Computed values

formula & symmetry & case & method & remark & result & experiment \\
\hline
Mo$_{2}$WAl$_{9}$ & Fmmm & - & rev-vdW-DF2 & - & heat of formation -0.21 eV atom⁻¹ & - \\
Zn$_{3}$SeTe$_{2}$ & P$\bar{4}$m2 & - & HSE06 & - & computed E$_{g}$^dir 1.991 eV & - \\
TaPt$_{2}$Ag & I4/mmm & with the lattice vectors of HfPt$_{2}$Ag & HSEsol & without LO-TO splitting & ω$_{max}$(Γ) 178 cm-1 & - \\
ScInO3 & Pnma & - & r2SCAN+D3(BJ) & - & orientationally averaged effective hole mass (harmonic average) 1.637 m₀ & - \\
TaIrCo$_{4}$ & F$\bar{4}$3m & - & PBEsol & - & heat of formation -0.21 eV atom⁻¹ & - \\
Mg$_{3}$N$_{2}$ & P6$_{3}$/mmc & -1.5% isotropic strain within the (0001) plane & LDA & - & E(ε) − E(0) 5.759 meV per atom; mean in-plane stress σ$_{∥}$ (positive = tensile) -4.939 GPa & - \\
Cu2HgSnSe2Te2 & Fmm2 & -0.5% uniaxial strain along [010] & PBEsol & - & density of electronic states g(E) within roughly 0.2 eV on either side of the Fermi level 0.106 states/eV per atom; E(ε) − E(0) 0.098 meV per atom; longitudinal stress in uniaxial tension (+) or compression (−) -0.261 GPa & - \\
In5N2PAs2 & Cm & - & HISS+SOC & - & conduction-band effective mass 0.05 m₀ & - \\
Mg2Si2PAs3 & C2 & - & r2SCAN & - & mean clamped-ion dielectric constant 8.454; long-wavelength index of refraction (isotropic average) 2.908 & - \\
CrB-type SrSi & - & - & HSE06 & - & density of electronic states g(E) within roughly 0.4 eV on either side of the Fermi level 0.279 states/eV per atom & - \\
Ag$_{5}$In & P4/mmm & - & r2SCAN & - & density of electronic states g(E) within roughly 0.2 eV on either side of the Fermi level 0.279 states/eV per atom; isotropically averaged Drude plasma energy 8.158 eV; in-plane Drude plasma frequency 8.206 eV; c-axis Drude plasma frequency 8.061 eV; directionally averaged resistivity–mean free path product 9.960 10⁻¹⁶ Ω m²; (ρλ)_ab 9.700 10⁻¹⁶ Ω m² & - \\
BaIrF6 & R-3m & - & SevenNet-l3i5 (machine-learned potential) & - & atomic volume 15.5 Å³/atom & BaIrF6 (R-3): volume = 14.38 Å³/atom (293 K, diffraction) \\
In$_{2}$C$_{3}$N$_{6}$ & C2/m & +3% [100] uniaxial strain & HSE06 & - & lattice parameter along the a axis 13.89 Å; b 3.583 Å; c-axis lattice parameter 5.206 Å; crystal density 4.485 g/cc; average distance from each atom to its closest neighbor 1.380 Å; minimum distance from C to its nearest neighbors 1.181 Å & - \\
In$_{3}$Al$_{2}$P$_{2}$Sb$_{3}$ & R3m & uniaxial strain ∥ [1$\bar{1}$00]: +3%, transverse dimensions constant & r2SCAN & - & frequency of the lowest Γ-point optical mode (negative values denote imaginary frequencies) 28.82 cm-1 & - \\
RbReCl$_{6}$ & R$\bar{3}$ & ε$_{biax}$ = +1% in the (10$\bar{1}$0) plane, all other strains zero & PBEsol & without LO-TO splitting & ω$_{max}$(Γ) 372 cm-1 & - \\
Sn4Ge3Pb3 & R3m & - & r2SCAN & - & atomic volume 33.3 Å³/atom & - \\